DFT results

We ran DFT-PBEsol on SrHfO3 (R3m, No. 160) (under 10 GPa pressure) and found that its volume is 13 Å³ per atom.

When CuPt-ordered In0.5Al0.5P (R3m, No. 160) is calculated with HSE06@PBE, the calculated band gap is 2.1 eV. In the lab, In0.5Al0.5P (alloy, F-43m) shows a smallest direct gap of 2.69 eV (film, 5 K).

When an atomically thin sheet of ordered W0.5Mo0.5Se0.5STe0.5 (uniaxially strained by +1.6% along a shortest lattice vector, transverse dimensions unchanged) is calculated with rSCAN (remark: doubtful), the ionization energy is 6.1 eV.

When ordered Ba0.5Sr0.5TiO3 (Amm2, No. 38) (+1.2% equibiaxial strain in (001)) is calculated with SevenNet-l3i5+D3(BJ) (machine-learned potential) (remark: without LO-TO splitting), the highest zone-center phonon is 669 cm⁻¹.